First-principles data

| compound | symmetry | system | method | remark | result | experimental value |
|---|---|---|---|---|---|---|
| germanium monosulfide | - | nanosheet | DFT-r2SCAN | - | calculated band gap 2.0 eV | - |
| hexagonal MoS$_{4}$W | P-6m2, #187 | +1% uniaxial strain along [0001] | GFN1-xTB (tight binding) | doubtful: it relaxed to a cell whose proportions differ from the given one's by over 8% | minimum optical phonon frequency ω$_{min}$ at the Γ point (imaginary modes negative) 20.88 cm^-1 | - |
| cubic N$_{2}$NbZr | Fd-3m, #227 | - | DFT-PBE | - | near-Fermi-level density of states (DOS, window half-width ≈ 0.4 eV) 0.365 states/eV per atom | - |
| 27R-SiC | R3m | +2% biaxial strain in the (0001) plane | DFT-r2SCAN | - | volume per atom 11 Å3/atom | unstrained SiC (27-layer polytype, R3m): volume 10.34 Å³/atom (diffraction) |
| hexagonal GaGeLi | P6$_{3}$mc, #186 | -2% biaxial strain in the (0001) plane | DFT-PBE | - | calculated band gap 0.0 eV | - |
| hexagonal C$_{7}$PbSi$_{4}$ | P-6, #174 | -1.5% uniaxial strain along [1-100] | HSE06@PBE | - | calculated band gap 0.7 eV | - |
| rhombohedral AuC$_{2}$MnO$_{6}$ | R-3, #148 | at 10 GPa | DFT (LDA) | - | near-Fermi-level density of states (DOS, window half-width ≈ 0.2 eV) 0.389 states/eV per atom; degree of spin polarisation around E$_{F}$ 91.87 %; maximum local spin moment 3.494 Bohr magnetons | - |
| trigonal AlAs$_{2}$Ga | P3m1, #156 | - | DFT-PBE | - | calculated lowest direct bandgap 0.761 eV | - |
| hexagonal N$_{6}$Nb$_{2}$Ta$_{2}$TiW | P-6, #174 | - | PET-OMat-S (machine-learned potential) | - | C$_{44}$ 165.6 GPa; Poisson's ratio from the Hill-averaged bulk and shear moduli 0.266; polycrystalline P-wave velocity 6.811 km s⁻¹; polycrystalline transverse sound velocity 3.847 km s⁻¹; Debye temperature from elastic constants 567.2 K | - |
| hexagonal Ag$_{3}$Li | P6$_{3}$/mmc, #194 | +3% biaxial strain in the (0001) plane, other dimensions held | PET-OMat-S (machine-learned potential) | - | E$_{strained}$ − E$_{unstrained}$ 12.69 meV per atom; mean in-plane stress (negative in compression) 3.656 GPa | - |
| trigonal HfMo$_{3}$N$_{4}$ | P-3m1, #164 | -1.5% biaxial strain in the (0001) plane | optB88-vdW | - | near-Fermi-level density of states (DOS, window half-width ≈ 0.2 eV) 0.363 states/eV per atom | - |
| orthorhombic AsNb$_{4}$P$_{3}$ | Pmm2, #25 | +2% biaxial strain in the (001) plane | DFT-r2SCAN | - | unit cell dimension a 3.424 Å; unit-cell edge length b 3.442 Å; c-axis length 11.34 Å; density 6.704 g/cc; avg. NN distance r$_{NN}$ 2.562 Å; shortest Nb–neighbor distance in the first coordination shell 2.540 Å | - |
| trigonal Mo$_{2}$W | P-3m1, #164 | +2.4% uniaxial strain along [0001] | PET-OMAD-S (machine-learned potential) | without LO-TO splitting | highest-frequency Γ mode without LO–TO splitting 233 cm^-1 | - |
| hexagonal C$_{2}$SiTi | P6$_{3}$mc, #186 | +1% biaxial strain in the (0001) plane | PET-OMAD-S (machine-learned potential) | - | volume per atom 12 Å3/atom | - |
| hexagonal AgSiY | P-62m, #189 | - | PET-MAD-S 1.6 (machine-learned potential) | - | K$_{0}$ 84 GPa | - |
| trigonal C$_{3}$Si$_{2}$Zr | P3m1, #156 | on the lattice of TiSi2C3 | DFT-PBE | - | electron band mass 0.54 m₀ | - |